formula, space group, observed, functional, length of lattice vector a [Å], unit cell dimension b [Å], unit-cell edge length c [Å]
orthorhombic Sb2Se3, Pnma, "a = 11.77, b = 3.962, c = 11.62 Å (diffraction, on the paper's own axes)", AM05, 12.237, 3.976, 11.385